Simulation summary

hexagonal Co₆Ge₆Ti (P6/mmm) by r2SCAN => volume 12.6 Å³/atom
tetragonal Al₄CoMn₃ (P4/mmm) by MACE-MPA-0 (machine-learned potential) => shear modulus (Hill average) 83.56 GPa, Young's modulus (Hill average) 209.5 GPa, elastic constant C11 254.3 GPa, elastic constant C12 68.98 GPa, elastic constant C13 115.5 GPa, elastic constant C33 173.4 GPa
Ti4VGe3 (I4/mcm), -1.2% uniaxial strain along [110] by r2SCAN => density of states within about 0.4 eV of the Fermi level 0.772 states/eV per atom, energy relative to the unstrained cell 2.207 meV/atom, uniaxial stress, positive in tension -3.660 GPa
monoclinic AgAu₂Cu₂Sn₂ (C2/m) by r2SCAN+SOC (remark: doubtful) => density of states within about 0.2 eV of the Fermi level 0.309 states/eV per atom
O'3-NaNiO2 (C2/m), +0.75% biaxial strain in the (001) plane by PBEsol => density of states within about 0.2 eV of the Fermi level 0.247 states/eV per atom, mean Fermi velocity 1.360 10⁵ m/s, spin polarisation near the Fermi level 85.31 %, largest spin moment on one atom 0.701 μB, energy relative to the unstrained cell 0.843 meV/atom, mean in-plane stress, positive in tension 2.115 GPa; vs measured: unstrained NaNiO2 (monoclinic Jahn-Teller distorted layered structure, C2/m): ordered moment 1 μB (powder, for Ni, neutron diffraction)
monoclinic SSe₃SnTi (Cm), under biaxial strain of -1% in the (100) plane by LDA => density of states within about 0.2 eV of the Fermi level 0.299 states/eV per atom
tetragonal Ni₈W (I4/mmm), +1.2% uniaxial strain parallel to [100] by HSE06 => calculated band gap 0.00 eV
triclinic Ag₂AsS₃SeZn (P1) by r2SCAN => lattice constant a 5.837 Å, lattice constant b 5.915 Å, lattice constant c 6.657 Å, density 4.814 g/cm³, mean distance to the nearest neighbour 2.385 Å